Computed values

r2SCAN shifted to the HSE06 gap run on MgZnF4 (Pnc2) finished: index of refraction for a-polarized light (589 nm) = 1.45, refractive index along the b axis at 589 nm = 1.44, refractive index at 589 nm for light polarized along c = 1.45; vs lab value: MgZnF4 (phase not stated): refractive index 1.4 (single crystal, at 589 nm, in the basal plane), refractive index 1.41 (single crystal, at 589 nm, along c)
r2SCAN+U run on FeMoO4F (C2/c) finished: E(VB) − E(VB−1) in the spin channel of the valence-band maximum = 0.00 eV
r2SCAN run on SrAg2RhF8 (P2/m) finished: plasma frequency ωp = 0.97 eV, root-mean-square Fermi velocity = 1.13 ×10⁵ m/s, product of electrical resistivity ρ and carrier mean free path λ = 65.2 ×10⁻¹⁶ Ω m², plasma frequency along the direction where it is lowest = 0.73 eV, maximum Drude plasma frequency = 1.13 eV, ρ × λ (best axis) = 53.1 ×10⁻¹⁶ Ω m²
r2SCAN run on Sr2CuAgAs2 (P-6m2) finished: calculated minimum direct band gap = 0.21 eV
r2SCAN+rVV10 run on C11H13ON4Cl (P1) finished: V/N = 9.2 Å³ per atom; vs lab value: volume 9.87 Å³/atom (293 K, diffraction)
r2SCAN+U run on LiSr3MoO6 (C2/c) finished: Vzz at the Li nucleus = 0.125 ×10²¹ V/m², EFG asymmetry parameter η at the Li site = 0.60, magnitude of e²qQ/h at the Li site = 0.121 MHz, highest nuclear quadrupole resonance frequency of lithium = 0.064 MHz, Vzz at the Mo nucleus = 6.11 ×10²¹ V/m², EFG asymmetry parameter η at the Mo site = 0.28
r2SCAN run on CaCo9Si4 (I4/mcm) finished: Ca local moment = -0.06 μ_B, Si local moment = -0.05 μ_B
r2SCAN run on RuPd4Pt5 (P4/mmm) finished: n(Ru 4d) per atom summed over filled states = 7.1, band center ε_4d − EF of occupied Ru states = -3.19 eV, n(Pd 4d) per atom summed over filled states = 9.2, band center ε_4d − EF of occupied Pd states = -2.78 eV, n(Pt 5d) per atom summed over filled states = 8.9, band center ε_5d − EF of occupied Pt states = -3.41 eV
r2SCAN+rVV10 run on C14H18Cl2N6O6Pd (P-1) finished: conduction-band effective mass at 9° to the b direction = 5.9 m0, electron mass in a direction 12° away from the perpendicular to the b–c plane = 12 m0, electron effective mass in a direction tilted 17 degrees from the c axis = 32 m0
r2SCAN+rVV10 run on Li3YBr6 (C2/c) finished: dNN(Li–Br) = 2.70 Å, dNN(Y–Br) = 2.78 Å
r2SCAN run on ZrRh2Cu (P4/mmm) finished: dNN(Rh–Cu) = 2.72 Å, dNN(Zr–Rh) = 2.72 Å
r2SCAN+rVV10 run on K2AgIrBr6 (R-3) finished: n(Br 4p) per atom summed over filled states = 5.5, centroid of the occupied Br 4p PDOS (E_VBM = 0) = -2.63 eV
r2SCAN+rVV10 run on La2AgAs (Cmcm) finished: dNN(La–As) = 2.95 Å, dNN(La–Ag) = 3.09 Å
r2SCAN run on GdZnGa (P63/mmc) finished: E_form = -0.61 eV atom⁻¹
r2SCAN+rVV10 run on CaB2Se6 (Cmce) finished: E_form = -0.58 eV atom⁻¹
r2SCAN run on Cs2In3 (I4/mmm) finished: L* = 79, a* value = -2, b* (CIELAB color) = 2, chroma (C*ab) = 3